Computed values

Formula  Space group  Case  lab value  Functional  Remark  Result
InGa2AlAs3N  Cm, monoclinic  -  -  r2SCAN  -  formation energy from the elements -0.39 eV atom⁻¹
cubic ZrOS  -  substitutional Se impurity at the S site, 1 out of 8  -  PBE0@PBE  -  calculated max. energy gap near EF 4.340 eV; calculated energy gap between occupied and unoccupied states 4.340 eV
CdMgAl2Ga2O8  Imm2, orthorhombic  -  -  LDA  -  conduction-band effective mass 0.30 m_e
SnGeSeTe  P4mm, tetragonal  -  -  HSE06@PBE  doubtful: the step to a band edge, which was taken from another method's bands, may not hold here  calculated minimum direct band gap 0.449 eV
Li6Cl4IBr  Cmmm, orthorhombic  -  -  PET-OMat-S (machine-learned potential)  -  average volume per atom 19.7 A^3/atom
ordered Mg0.2Zn0.8Te  R3m, rhombohedral  -  -  r2SCAN  -  unit cell dimension a 4.365 Å; unit cell dimension c 53.74 Å; ρ_calc 5.190 g/cc; average nearest-neighbor distance ⟨dNN⟩ 2.659 Å; minimum interatomic distance 2.645 Å
ordered Si1.5Ge1.5N4  R3, rhombohedral  -  -  LAK  -  calculated max. energy gap near EF 4.021 eV; calculated energy gap between occupied and unoccupied states 4.021 eV
Fe3PtPd2  P4/mmm, tetragonal  (110) surface plane, 3.8-Å-thick slab  -  PBE  -  magnetic moment per atom 1.76 μ_B/atom
Mg2OsH6  Fm-3m, cubic  substitutional Na impurity at the Mg site, 1 out of 8  -  PBE  -  total spin magnetic moment of the cell 1 Bohr magnetons; largest local magnetic moment (spin contribution) 0.204 Bohr magnetons
hexagonal diamond Si  -  (0001) surface plane, H-passivated thin film, t = 15.9 Å  -  HSE06  -  electron affinity χ 3.59 eV
β-Y2Si2O7  C2/m  -  -  WC  doubtful: it includes the strain energy of another functional's geometry  formation energy from the elements -3.31 eV atom⁻¹
θ-Al2Cu  I4/mcm, tetragonal  -  -  LDA  -  average DOS within approximately ±0.2 eV of the Fermi level 0.334 states/eV per atom
α-quartz SiO2  P3221  (0001) surface, 5.5 Å film  SiO2 (quartz, P3121): mean surface energy = 0.78 J/m² (powder)  revPBE  doubtful: it includes the strain energy of another functional's geometry  surface energy γ 2.09 J m-2
BaCu  P63/mmc, hexagonal  substitutional Pd impurity at the Cu site (site 2 of 2), x_Pd = 25%  -  r2SCAN  doubtful: the average over energy may be far from the value at the Fermi level itself, and can even change the other way  average DOS within approximately ±0.4 eV of the Fermi level 0.728 states/eV per atom
ordered InTe0.5S0.5  Pmn21, orthorhombic  -  -  PBEsol  -  unit cell dimension a 4.190 Å; unit cell dimension b 11.12 Å; unit cell dimension c 4.651 Å; ρ_calc 5.965 g/cc; average nearest-neighbor distance ⟨dNN⟩ 2.673 Å; minimum interatomic distance 2.512 Å
bcc Fe  -  (001) surface plane, 14.2-Å-thick slab  Fe (bcc, Im-3m): mean surface energy = 2.1 J/m²  r2SCAN  doubtful: it includes the strain energy of another functional's geometry  surface energy γ 2.29 J m-2
Ti2CGe MAX phase  P63/mmc  neutral C vacancy, 32-atom cell  -  PBEsol  -  average DOS within approximately ±0.4 eV of the Fermi level 0.482 states/eV per atom
InAl2P3  Imm2, orthorhombic  (100) surface plane, 5.9-Å-thick slab  -  r2SCAN  -  surface energy γ 0.98 J m-2
MoN  P63/mmc, hexagonal  -  -  r2SCAN  -  average DOS within approximately ±0.4 eV of the Fermi level 0.381 states/eV per atom
SnGeSSe3  -  sheet  -  PBEsol  doubtful  ionization energy 5.70 eV
V2O5  Pnma, orthorhombic  -  -  PBE  -  unit cell dimension a 8.622 Å; unit cell dimension b 6.505 Å; unit cell dimension c 7.735 Å
ZnSiN2  R3m, rhombohedral  (11-20) surface plane, 7.6-Å-thick slab  -  optB88-vdW  -  calculated minimum direct band gap 1.334 eV
ordered GeS0.5Se0.5  P21/m, monoclinic  2D form, thickness of 3 layers  bulk GeS0.5Se0.5 (alloy, Pnma): band gap = 1.38 eV (polarised absorption and photoreflectance)  PBEsol  -  calculated Eg 1.05 eV
delta-H4NBr  -  (110) surface plane, 14.0-Å-thick slab  -  TPSS  -  ionization energy 5.60 eV